According to DFT (r2SCAN), La7Al [P4/mmm] has a volume of 33.9 Å³/atom.
According to DFT (r2SCAN), Ba2F5O8Si2Y3 [Pba2] has a volume of 14.3 Å³/atom. Experimentally, it has a volume of 14.42 Å³/atom (293 K, diffraction).
According to DFT (PBE), CsICl2 [R-3m] has a volume of 39.1 Å³/atom. When it is measured, the volume is 35.27 Å³/atom (diffraction).
At the r2SCAN+rVV10 level, K2Se3Sn [Cmce] shows a volume of 29.3 Å³/atom.
At the DFT (r2SCAN) level, ReGa3 [P42/mnm] shows a volume of 18.4 Å³/atom.
According to DFT (r2SCAN), C2GaV3 [P6_3/mmc] has a volume of 10.8 Å³/atom.
According to rev-vdW-DF2, paraelectric ISSb has a volume of 29.9 Å³/atom. Experimentally, it has a volume of 29.73 Å³/atom (diffraction).
According to DFT (r2SCAN), TaMo2S6 [Cm] has a volume of 19.2 Å³/atom.
According to r2SCAN+rVV10, CaH2Pd [P4/mmm] has a volume of 11.8 Å³/atom.
According to hybrid DFT (HSE06), spinel Cr2HgO4 has a volume of 11.6 Å³/atom. In experiments on it, the volume is 11.53 Å³/atom (293 K, diffraction).
At the r2SCAN+rVV10 level, CdCl3H4N [Pnma] shows a volume of 14.5 Å³/atom.
At the DFT (PBEsol) level, AcBe2CPt2 [I4/mmm] shows a volume of 15.1 Å³/atom.
According to DFT (r2SCAN), Pt2Ti [Immm] has a volume of 15.2 Å³/atom.
At the DFT (r2SCAN) level, BeF5Lu [C2/c] shows a volume of 14.7 Å³/atom.
At the DFT (r2SCAN) level, Hf2N2Se [Immm] shows a volume of 17.5 Å³/atom.
According to r2SCAN+rVV10, BaH8IrMg2 [R-3m] has a volume of 10.8 Å³/atom.